{"compound": "witherite (BaCO₃)", "method": "r²SCAN (on a learned potential's structures, which DFT didn't relax again where its forces were small, with any size correction from that potential's own relaxations)", "diffusion barrier of interstitial copper along the most favourable path [eV]": 0.585}
{"compound": "CaMg₈Hg₁₅Cd₈S₃₂", "space_group": "I4̄", "method": "HSEsol", "volume [Å^3/atom]": 24.4}
{"compound": "BiTeO₄(312̄) slab", "space_group": "Cc", "method": "DFT-r2SCAN", "remark": "may be polar", "surface energy σ [J/m2]": 0.76}
{"compound": "LaY15Mo16O48", "space_group": "Cm", "method": "r²SCAN+U", "modulus of rigidity [GPa]": 71, "elastic modulus (E) [GPa]": 189}
{"compound": "Ni8Zn", "space_group": "P-31m", "method": "r²SCAN+rVV10", "net magnetic moment μ [μB per atom]": 0.55}
{"compound": "ε-Ag₃Sn", "space_group": "Pmmn", "method": "DFT-r2SCAN", "volume [Å^3/atom]": 18.8, "lab value": "volume 18.49 Å³/atom (diffraction)"}
{"compound": "BaBiSe₃", "space_group": "P2₁2₁2₁", "method": "r²SCAN+rVV10", "volume [Å^3/atom]": 30.3, "lab value": "volume 30.14 Å³/atom (diffraction)"}
{"compound": "CeRhAl₄Si₂", "space_group": "P4/mmm", "method": "a learned potential, on slabs that it relaxed and DFT didn't", "average surface energy of the equilibrium crystal shape from slabs relaxed with a machine-learned potential rather than DFT [J/m2]": 1.31, "area fraction of the dominant facet family in the Wulff shape (MLIP-relaxed slabs, no DFT relaxation) [%]": 49, "flatness of the Wulff polyhedron based on surface slabs relaxed only with a machine-learned force field": 1.211, "elongation of the Wulff polyhedron based on surface slabs relaxed by a machine-learned force field instead of DFT": 1, "Wulff shape sphericity (MLIP-relaxed slabs, no DFT relaxation)": 0.94}
{"compound": "Zr₁₀Sn₅Bi₃", "space_group": "P6̄2m", "method": "r²SCAN+rVV10", "net magnetic moment μ [μB per atom]": 0.00}
{"compound": "TiAl2Si", "space_group": "I4/mmm", "method": "DFT-r2SCAN", "computed VBM–CBM gap [eV]": 0.00}
{"compound": "CuTa₂S₄", "space_group": "P3m1", "method": "DFT-r2SCAN", "volume [Å^3/atom]": 18.1}
{"compound": "W₁₅NiRu₄₈", "space_group": "Fmm2", "method": "DFT-r2SCAN", "modulus of rigidity [GPa]": 171, "elastic modulus (E) [GPa]": 438}
{"compound": "Pd₇Al₃", "space_group": "C2/m", "method": "DFT-r2SCAN", "modulus of rigidity [GPa]": 62, "elastic modulus (E) [GPa]": 166}
{"compound": "LiAlTiO₄(110) slab", "space_group": "Imma", "method": "DFT-r2SCAN", "surface energy σ [J/m2]": 1.15}
{"compound": "Ta11Ga4", "space_group": "P2/m", "method": "DFT-r2SCAN", "bulk elastic modulus [GPa]": 191}
{"compound": "CaCu5-type YNi₅", "method": "DFT-r2SCAN", "modulus of rigidity [GPa]": 79, "elastic modulus (E) [GPa]": 204}
{"compound": "Ta₂Si", "space_group": "I4/mcm", "method": "DFT-r2SCAN", "Wulff shape elongation": 1, "Wulff shape flatness": 1.1, "average surface energy of the equilibrium crystal shape [J/m2]": 2.75, "5 nm particle formation energy [eV/atom]": -0.270, "sphericity of the Wulff shape": 0.97, "{001} Wulff area fraction [%]": 2}
{"compound": "Y₂Co₃Al", "space_group": "R3̄m", "method": "DFT-r2SCAN", "calculated density [g/cm3]": 6.28, "E_hull (compound itself excluded from the hull) [meV/atom]": 49, "E_coh per atom [eV/atom]": 4.55, "density of states at the Fermi level [per eV per atom]": 0.66}
{"compound": "MgGeTeO₆(0001) slab", "space_group": "P312", "method": "r²SCAN+rVV10", "E_vac − E_VBM [eV]": 6.98}
{"compound": "Nb36IrSi23", "space_group": "Pmm2", "system": "(102) surface", "method": "DFT-r2SCAN", "surface energy σ [J/m2]": 2.44}
{"compound": "In₂GeSiSe₆", "space_group": "P31m", "method": "r²SCAN+rVV10", "formation energy [eV/atom]": -0.57}
{"compound": "NdDyTe₂", "space_group": "R3m", "method": "r²SCAN+rVV10", "calculated density [g/cm3]": 7.72, "E_hull (compound itself excluded from the hull) [meV/atom]": -9, "density of states at the Fermi level [per eV per atom]": 0.27}
{"compound": "Nb₄O₅", "space_group": "Cmmm", "method": "r²SCAN+rVV10", "volume [Å^3/atom]": 12.2, "lab value": "Nb4O5 (P42/nmc): volume 11.83 Å³/atom (diffraction)"}
{"compound": "ordered Mg₀.₂₅Zn₀.₇₅Se", "space_group": "I4̄2m", "system": "Bi on the Se site (Bi(Se))", "method": "the study of a defect (r²SCAN, against HSE06's band edges)", "formation energy of the defect with the Fermi level at mid-gap, under growth conditions that favour it [eV]": 1.76}
{"compound": "K₄BeAs₂(101̄1) slab", "space_group": "R3̄m", "method": "r²SCAN+rVV10", "surface energy σ [J/m2]": 0.28}
{"compound": "Ca2Mn3O8", "space_group": "C2/m", "method": "DFT-r2SCAN", "net magnetic moment μ [μB per atom]": 0.00}
{"compound": "Cd2ZnS3", "space_group": "Imm2", "method": "evGW0", "computed VBM–CBM gap [eV]": 2.75}
{"compound": "Ba₅Pd₂", "space_group": "C2/c", "method": "DFT-r2SCAN", "volume [Å^3/atom]": 43.0}
{"compound": "Hf₃Si(120) slab", "space_group": "P4₂/n", "method": "DFT-r2SCAN", "work function Φ [eV]": 3.75}
{"compound": "Ir₂Al₃(110) slab", "space_group": "Immm", "method": "DFT-r2SCAN", "surface energy σ [J/m2]": 1.42}
{"compound": "2H-WS₂", "system": "Cl on the S site (Cl(S))", "method": "derived from HSE06, and from the study of a defect (r²SCAN+rVV10, against HSE06's band edges)", "formation energy of ionized Cl with the Fermi level at the conduction band minimum [eV]": 2.05}
{"compound": "V₄C₃", "space_group": "R3̄m", "method": "DFT-r2SCAN", "formation energy [eV/atom]": -0.58}